We ran r2SCAN meta-GGA on Sr3Pd2As3 (space group Cmcm) and found that its ΔE$_{f}$ is -1.1 eV/atom.

When Pd$_{4}$GaGe (space group Pnma, orthorhombic) is calculated with HSE06 hybrid DFT, the computed E$_{g}$ is 0.0 eV.

When a (0001)-oriented Sr$_{2}$Pb(AsO$_{4}$)$_{2}$ surface (space group R$\bar{3}$m, rhombohedral) is calculated with GGA-PBEsol, the surface energy is 0.6 J/m^2.

We ran r2SCAN meta-GGA on a (010)-oriented Ag$_{2}$CdSiS$_{4}$ surface (space group Pc, monoclinic) and found that its surface energy is 0.3 J/m^2.

We ran r2SCAN meta-GGA on Pt2Ge3 (space group Pnma) and found that its mass density is 11.47 g/cm³, its decomposition energy ΔE$_{d}$ (compound minus competing phases) is -26 meV per atom, its cohesive energy (E$_{coh}$) is 5.00 eV/atom and its total density of states (TDOS) at E$_{F}$ is 0.21 per eV per atom.

When LiGe$_{3}$P$_{3}$ (space group Pmc2$_{1}$, orthorhombic) is calculated with r2SCAN meta-GGA, the mass density is 3.64 g/cm³, the decomposition energy ΔE$_{d}$ (compound minus competing phases) is 3 meV per atom and the cohesive energy (E$_{coh}$) is 3.55 eV/atom.

When BiMgO$_{3}$ (space group R3, rhombohedral) is calculated with the study of doping limits (r²SCAN, against HSE06's band edges), the n-type doping limit below the conduction band minimum is 1.34 eV and the p-type doping limit above the VBM is 0.64 eV.

We ran HSE06 hybrid DFT on MgZn$_{3}$S$_{4}$ (space group P$\bar{4}$3m, cubic) and found that its computed minimum vertical gap between the valence and conduction bands is 3.58 eV. In the lab, Zn0.75Mg0.25S (alloy, P63mc) shows a band gap of 3.95 eV (film, 300 K, optical transmission).

We ran r²SCAN+rVV10 on CeRhIn$_{4}$Sb (space group P4/mmm, tetragonal) and found that its largest atom-resolved magnetic moment is 0.95 Bohr magnetons, its μ_0M_s is 0.00 T, its absolute value of the spin polarization at E$_{F}$ is 0.00 % and its lowest energy among non-FM spin configurations, referenced to FM is -16 meV per magnetic atom.

When La$_{5}$In$_{2}$ (space group Ibam, orthorhombic) is calculated with r2SCAN meta-GGA, the mass density is 6.50 g/cm³, the decomposition energy ΔE$_{d}$ (compound minus competing phases) is 36 meV per atom, the cohesive energy (E$_{coh}$) is 3.89 eV/atom and the total density of states (TDOS) at E$_{F}$ is 0.95 per eV per atom.

When BaNiGe (space group Pnma, orthorhombic) is calculated with DFT-LDA, the K$_{0}$ is 51 GPa.

When In$_{2}$GeTe (space group I$\bar{4}$2d, tetragonal) (compare: mixture) is calculated with PBEsol against the same mixture relaxed again, the PBEsol decomposition energy ΔE$_{decomp}$ (compound minus competing-phase mixture) is 42 meV per atom.

We ran the study of a defect (r²SCAN, along one configuration coordinate) on the Fe$_{Ga}$ defect in β-Ga$_{2}$O$_{3}$ (space group C2/m, monoclinic) and found that its defect luminescence FWHM at 300 K is 0.53 eV and its HR factor of the defect is 8.8.

When CaGaN (space group P4/nmm, tetragonal) is calculated with GGA-PBEsol, the ΔE$_{f}$ is -0.8 eV/atom.

We ran the study of adsorption in HSE06 (starting from r²SCAN's structures) on a (010)-oriented surface of orthorhombic SrYCuTe3 (space group Cmcm, No. 63) and found that its CO adsorption energy (HSE06) is -0.29 eV.

We ran GGA-PBEsol on Pm$_{4}$HgSe$_{3}$ (space group I4/mmm, tetragonal) and found that its K$_{0}$ is 77 GPa.